Computed values

Crystal; Symmetry; Case; Functional; Remark; Result; experiment
Ag2CuBr3 (silver copper bromide); P-3m1; -; PET-MAD-S 1.6 (machine-learned potential); -; formation energy from the elements -0.45 eV per atom; -
NbSiAs; P4/nmm; -; PET-OMAD-S (machine-learned potential); -; min. optical phonon freq. at Γ (imag. as negative) 115.9 1/cm; -
W2TiVO8; Immm; -1.2% biaxial strain in the (001) plane; PBE; not the ground state; "density of states N(E) averaged over approximately E_F ± 0.4 eV 0.386 states/eV per atom; spin polarization around the Fermi energy 19.89 %; maximum site-projected spin moment 1.273 μ_B; average in-plane stress (σ_xx + σ_yy)/2 (tensile > 0) -7.660 GPa"; -
anti-NiAs-type NbN; -; -; PBEsol; without LO-TO splitting; highest Γ-point phonon frequency 662 1/cm; -
intermetallic IrCoAl2; P4/mmm; -1% [110] uniaxial strain; PBE; -; magnetic moment per atom 0.06 μB per atom; -
Cr2O5; Pmmn; -; rev-vdW-DF2; doubtful; "cell length a 3.551 Å; cell parameter along the b axis 11.05 Å; cell length c 4.558 Å; calculated density 3.418 g cm⁻³; average nearest-neighbor distance ⟨d_NN⟩ 1.683 Å"; -
ZnTe; P63/mmc; -; MACE-MPA-0 (machine-learned potential); -; volume per atom 24.2 Å³ per atom; ZnTe (F-43m): volume = 28.08 Å³/atom (diffraction)
ordered SrHf0.5Ti0.5O3; Amm2; +1.5% biaxial strain in (001), no Poisson relaxation; vdW-DF-cx; -; electron band mass 2.66 mₑ; -
WVC2 (tungsten vanadium carbide); Pmm2; ε_biax = +1% in the (001) plane; optB88-vdW; -; "density of states N(E) averaged over approximately E_F ± 0.2 eV 0.763 states/eV per atom; Fermi velocity averaged over the Fermi surface 2.904 10⁵ m/s; energy relative to the unstrained structure 4.212 meV/atom; average in-plane stress (σ_xx + σ_yy)/2 (tensile > 0) 6.816 GPa"; -
HfMoZrTiO8; P2; -; LDA; -; calculated band gap 0.00 eV; -
Na2CdGeO4; I-4m2; P = 3 GPa; PET-OMat-S (machine-learned potential); -; volume per atom 11.7 Å³ per atom; -
Co2NiSi6; I4/mmm; +2% uniaxial strain along [100]; GFN1-xTB (tight binding); -; min. optical phonon freq. at Γ (imag. as negative) -28.45 1/cm; -
α-Ga2O3; R-3c; -1% [0001] uniaxial strain; AM05; -; electron band mass 0.23 mₑ; Ga2O3 (alpha (corundum, rhombohedral), R-3c): electron mass = 0.316 m_e (film, along c, infrared ellipsometry)
YGaAl2N4 (yttrium gallium aluminum nitride); P-42m; -; LDA; -; hole effective mass m_h* harmonically averaged over directions 1.576 mₑ; -
perite (PbBiO2Cl); -; -; TPSS; -; calculated band gap 2.05 eV; optical gap = 2.45 eV (at an unstated temperature, by diffuse reflectance, on a powder)
AlTaO4; C2/c; -; SevenNet-0 (machine-learned potential); -; formation energy from the elements -2.88 eV per atom; -